Computed values

Within PBEsol, the rocksalt argentous fluoride (001) surface (9.8 Å thick film) is found to have an electron affinity of 6.18 eV.
Within r2SCAN, F-site Cl (2-fold site) in a sheet of PtOF₂ (1 of 16 replaced) (remark: doubtful: the cell isn't fully relaxed) is found to have an electron affinity of 7.79 eV.
Within r²SCAN+rVV10, Mn-site Ni in Cu₂InMnSe₄ [I4̄2m] (1 of 4 replaced) is found to have a density of states within about 0.4 eV of the Fermi level of 0.439 states/eV per atom, a spin polarisation near the Fermi level of 29.83 %, a net spin moment of the cell of 14.85 μB and a largest spin moment on one atom of 4.275 μB.
Within MS0, the Tl₂WCl₄Br₂ (001) surface [C2/m] (11.4 Å thick film) (remark: doubtful: it includes the strain energy of another functional's geometry) is found to have a surface energy of 0.06 J/m2.
Experimentally, Cs3AuO (P63/mmc) has a volume of 37.49 Å³/atom (diffraction). caesium auride oxide [P6₃/mmc] was studied in PBEsol, where its volume equals 35.6 Å³/atom.
Cs₂GeI₄ [I4/mmm] was studied in r²SCAN+SOC, where its mean electron effective mass equals 0.14 m_e.
Within r2SCAN, In-site Hg in AuIn [P6₃/mmc] (1 of 16 replaced) is found to have a lattice constant a of 4.321 Å, a lattice constant c of 5.538 Å, a mean distance from the doped site to its 6 nearest neighbours of 2.903 Å and a change in volume per atom of 0.109 %.
Within PBEsol+DMFT, MnFeAl₂ [Cmcm] is found to have a theoretical band gap of 0.00 eV.
A neutral Ge interstitial in Zr₅TaGe₄ [P4/m] (30-atom supercell) was studied in vdW-DF-C09, where its density of states within about 0.4 eV of the Fermi level equals 0.521 states/eV per atom.
Within PBEsol, Cu2Ga6AsP3Te4 [Fmm2] is found to have a volume of 23.6 Å³/atom.
The (100) surface of Ba8Ca [I4/mmm] (12.8 Å film) was studied in vdW-DF-cx (remark: doubtful: the cells may differ in a second way, such as a distortion that only some of them made, so their differences needn't come from the stated change), where its density of states within about 0.2 eV of the Fermi level equals 1.306 states/eV per atom.
the lithium zirconium oxide (010) surface [Cmmm] (9.5 Å thick film) was studied in MACE-MPA-0 (machine-learned potential), where its surface energy equals 0.55 J/m2.